Benchmark for LaNiBN (P4/nmm)

Lattice constant c: calculated: GGA-PBE 7.471 Å; LDA 7.231 Å; GGA-PBEsol 7.369 Å; r²SCAN 7.362 Å | experiment: 7.64 Å (diffraction)
Debye temperature: calculated: r²SCAN 416 K; GGA-PBEsol 429.8 K | experiment: 412 K (polycrystal, calorimetric, heat capacity)